Calculated properties

formula  space group  case  method  remark  result  expt.
zinc-blende copper(I) bromide  -  at 2 GPa  DFT-PBE  -  calculated energy band gap 0.5 eV  CuBr (F-43m) at ambient pressure: band gap 3.07 eV (1.6 K)
hcp Li  P63/mmc  +3% uniaxial strain along [0001]  MEAM (force field)  -  V/N 22 Å^3/atom  unstrained Li (P63/mmc): volume 21.34 Å³/atom (78 K, diffraction)
TaRhCo$_{2}$  P4/mmm  -  DFT (r2SCAN)  -  Debye temperature derived from elastic moduli 486.1 K  -
omega-phase titanium  -  (0001) biaxial strain, ε = -1%  PET-OMat-S (machine-learned potential)  -  energy relative to the unstrained structure 3.005 meV per atom; average in-plane stress (tensile positive) -2.870 GPa  -
antifluorite potassium telluride  -  (001) biaxial strain, ε = +2%  PET-MAD-S 1.6 (machine-learned potential)  -  energy relative to the unstrained structure 2.897 meV per atom; average in-plane stress (tensile positive) 0.518 GPa  -
cubic gallium nitride  -  -  PET-OMAD-S (machine-learned potential)  -  Voigt–Reuss–Hill shear modulus 100.1 GPa; Young's modulus (Voigt–Reuss–Hill average) 253.2 GPa; elastic stiffness coefficient c$_{11}$ 260.9 GPa; elastic stiffness coefficient c$_{12}$ 138.8 GPa; elastic stiffness coefficient c$_{44}$ 139.5 GPa; highest zone-center phonon frequency of the computed cell 655.8 cm^-1  C11 285 GPa (4.7 K, picosecond acoustics); GaN (F-43m): Young's modulus 293 GPa (film, Berkovich nanoindentation), C12 149 GPa (film, 515 nm, 295 K, surface Brillouin scattering), C44 157.7 GPa (film, 515 nm, 295 K, surface Brillouin scattering); GaN (P63mc): shear modulus 118 GPa
2H-SiC  P63mc  +2.25% shear strain between [0001] and [11-20]  GFN1-xTB (tight binding)  -  CBM effective mass 0.55 mₑ  unstrained SiC (alpha, wurtzite, P63mc): electron mass 0.6 m_e (300 K)
lutetium  P6$_{3}$/mmc  -  DFT-PBEsol  -  ρλ figure of merit for basal-plane transport 13.55 10⁻¹⁶ Ω m²; product of resistivity and electron mean free path along the c direction 5.895 10⁻¹⁶ Ω m²  -
calcium nitride chloride  R$\bar{3}$m  constrained to the Sr$_{2}$NCl lattice  DFT-PBEsol  without LO-TO splitting  highest optical phonon frequency at Γ 362 cm^-1  -
SrCd$_{2}$Ge$_{2}$  I4/mmm  -  DFT-PBEsol  -  cell parameter a 4.469 Å; c-axis lattice parameter 11.68 Å; density 6.520 g/cm³; average nearest-neighbor distance 2.803 Å  a = 4.56, c = 11.63 Å (ThCr2Si2 type, X-ray diffraction), density 6.28 g/cm³ (ThCr2Si2 type, X-ray density, X-ray diffraction)
GaAlO3  R3m  +0.5% biaxial strain in the (0001) plane  r2SCAN+D3(BJ)  -  CBM effective mass 0.33 mₑ  -
Si2N2O  Cmc21  at 4 GPa  DFT-PBEsol  -  Debye temperature derived from elastic moduli 816.7 K  -
GaAl2PSb2  P3m1  -  PET-OMAD-S (machine-learned potential)  -  minimum optical phonon frequency ω$_{min}$ at the Γ point (imaginary modes negative) 41.47 cm^-1  -
TiAgIr2  P4/mmm  -  DFT-PBE  -  V/N 15 Å^3/atom  -
NbWAlC  P6$_{3}$mc  -  DFT (r2SCAN)  -  V/N 14 Å^3/atom  -
InAlSb$_{2}$  P$\bar{4}$m2  constrained to the GaAlSb$_{2}$ lattice  vdW-DF-cx  -  direction-averaged hole mass m$_{h}$ (harmonic mean) 0.133 mₑ  -